formula; symmetry; case; functional; remark; result; expt.
cubic KCsTe; F4̄3m, No. 216; -; PBEsol; without LO-TO splitting; highest Γ-point phonon frequency 85 1/cm; -
trigonal MoWSe₂S₂; P3m1, No. 156; -; PBE+D3(BJ); -; calculated minimum direct energy gap 1.453 eV; MoWSe2S2 (alloy, P63/mmc): optical gap 1.74 eV (nanostructure, UV-Vis absorbance)
LaB6; Pm-3m; -1.5% uniaxial strain along [001]; PBEsol+D3(BJ); -; calculated energy band gap 0.00 eV; -
rhombohedral InCuF₄; R3̄m, No. 166; -; PBEsol; -; largest on-site spin moment 0.146 μ_B; -